DFT results

[SCAN+rVV10] IrF4 (iridium(IV) fluoride) (Fdd2): max. atomic spin moment ms = 0.697 μ_B
[PBEsol+SOC] Nd1 Pd2 Sn2 (I4/mmm), -3% uniaxial strain parallel to [100]: max. atomic spin moment ms = 3.127 μ_B, largest orbital moment magnitude on any atom = 2.226 μ_B
[PBEsol] Li2MnTeO6 (R3), spins 120° spiral: max. atomic spin moment ms = 2.616 μ_B, energy relative to the ferromagnetically initialized state = 0.926 meV per Mn atom
[HSE06] BiFeO3 (BFO) (R3c) (remark: not the ground state): max. atomic spin moment ms = 4.255 μ_B; vs experiment: ordered moment = 3.9 μB (for Fe, give or take 0.2, including the spin that spreads onto neighbouring oxygen, at 5 K, by inelastic neutron scattering, on a single crystal)